Simulation summary

| compound | space group | system | measured | method | result |
|---|---|---|---|---|---|
| Ga2AlBP4 | I-42m | - | - | DD-r²SCANH | calculated smallest direct gap 1.939 eV |
| triclinic Cu2TlCsBr3Cl | No. 1 | -2.4% biaxial strain in the (001) plane | - | DFT-HSE06 | calculated smallest direct gap 4.021 eV |
| monoclinic ZrCaK2S4 | No. 10 | - | - | mBJ | calculated smallest direct gap 1.941 eV |
| pyrite PtN2 | - | - | - | DFT-PBEsol | calculated smallest direct gap 1.844 eV |
| monoclinic ordered Cu2Sn0.5Si0.5S3 | No. 8 | -2.4% biaxial strain in the (001) plane | unstrained Cu2Sn0.5Si0.5S3 (alloy, Cc): band gap 1.4 eV | GW (G0W0@PBEsol) | calculated smallest direct gap 0.988 eV |
| cubic ZrSi | No. 216 | - | - | HSEsol | calculated smallest direct gap 0.404 eV |
| cubic RuTiTe | No. 216 | - | - | DFT-HSE06 | calculated smallest direct gap 2.132 eV |
| tetragonal HfZnCu2Se4 | No. 82 | - | - | DFT (LDA) | calculated smallest direct gap 1.349 eV |
| hexagonal CdBaOSe | No. 186 | -0.75% biaxial strain in the (0001) plane | - | DFT-HSE06 | calculated smallest direct gap 2.656 eV |
| monoclinic Ga4BAs3Sb2 | No. 8 | - | - | DFT-HSE06 | calculated smallest direct gap 1.122 eV; reciprocal of the direction-averaged inverse hole effective mass 0.140 m_e |
| BeZnGe2As4 | I-4 | - | - | DFT-HSE06 | calculated smallest direct gap 1.566 eV; reciprocal of the direction-averaged inverse hole effective mass 0.169 m_e |
| orthorhombic CdBe4SSe4 | No. 44 | - | - | PBEsol+D3(BJ) | calculated smallest direct gap 2.775 eV |
| orthorhombic ordered MgZn0.5Cd0.5SnO4 | No. 44 | - | - | DFT-HSE06 | calculated smallest direct gap 3.486 eV |
| tetragonal NbK2O3F | No. 107 | - | - | DFT-HSE06 | calculated smallest direct gap 3.973 eV |
| trigonal ordered Hg0.125Zn0.875S | No. 156 | - | - | DFT-HSE06 | calculated smallest direct gap 2.054 eV |
| low-pressure Mg3BN3 | - | +1% biaxial strain in the (11-20) plane | - | DFT-HSE06 | calculated smallest direct gap 2.594 eV; ΔE vs. the undeformed cell 1.298 meV per atom; average of the two in-plane principal stresses (tension taken as positive) 1.988 GPa |